Computed values

InTiF5 in Imm2, no. 44 / HSE12 / theoretical band gap: 2.65 eV
InAl4P2Sb3 in Cm, no. 8 / MS2 / theoretical band gap: 0.94 eV
CuAl5 in P4/mmm, no. 123 / vdW-DF3-opt2 / theoretical band gap: 0.00 eV
AgIn5, (010) thin film, about 13 Å thick, with Ga for the outermost In / HSE06 / theoretical band gap: 0.00 eV
TiTa2Nb3Ge3 in R3, no. 146 / HSE06 / theoretical band gap: 0.00 eV
Zr2Pt2AlBi in I-42d, (110) surface, 8.9 Å film / optB88-vdW / theoretical band gap: 0.00 eV
TaMo2Se6 in Cm, no. 8, 2D form, 2 layers / HSE06+D3(BJ) / theoretical band gap: 0.00 eV
Cr3Rh7(100) surface in C2/m, no. 12, 13.2 Å film / r²SCAN (remark: not the ground state; doubtful) / theoretical band gap: 0.00 eV
Sc4FeGa(010) surface in C2/c, no. 15, 11.5 Å film / GGA-PBEsol / theoretical band gap: 0.00 eV
NbW2MoS8 in Pm, sheet, 2 layers / r²SCAN / theoretical band gap: 0.00 eV
Rb2BaSn2Se4 in C2/m, no. 12 / MS2 / theoretical band gap: 0.80 eV
Ni5PtAl2 in I4/mmm, no. 139 / PBEsol+DMFT / theoretical band gap: 0.00 eV
IrSn2Pb2 in Pnc2 / GGA-PBEsol / theoretical band gap: 0.00 eV
SrCaAg4Ge2S8 in P222, no. 16 / HSEsol / theoretical band gap: 1.22 eV
Au7CuAl2(100) surface in I4/mmm, no. 139, 4.1 Å film / SG4 / theoretical band gap: 0.00 eV
Mg3SnSTe2Se in Cm, no. 8 / HSE06 / theoretical band gap: 0.82 eV
In5As2Sb3(100) surface in C2/m, no. 12, 11.9 Å film / HSE12s / theoretical band gap: 0.00 eV; vs measured: bulk InAs0.4Sb0.6 (alloy, F-43m): optical gap 0.1 eV (298 K, approximate composition of gap minimum; may be raised by Moss-Burstein shift, optical absorption)
ScPt2In, (110) thin film, about 7 Å thick / HSE12s+SOC / theoretical band gap: 0.00 eV
Ba2Pt2Al in R-3m / r2SCAN+D3(BJ) / theoretical band gap: 0.00 eV
MgZn3O4(100) surface in I4/mmm, no. 139, 10.6 Å film / HSE06 / theoretical band gap: 2.75 eV; vs measured: Mg0.25Zn0.75O (alloy, wurtzite, P63mc): band gap 3.8 eV (film, 300 K, optical absorption)
Ca4FeO5(100) surface in I4/m, no. 87, 7.3 Å film / HSE06 / theoretical band gap: 1.91 eV
Sr2CaGa2Ge2 in Immm, no. 71 / HSE06 / theoretical band gap: 0.00 eV
PtAl4Ge(101) surface in P4/mmm, no. 123, 10.3 Å film / r2SCAN+SOC / theoretical band gap: 0.00 eV
FeZn2(001) surface in Cmcm, no. 63, 4.2 Å film / HISS / theoretical band gap: 0.00 eV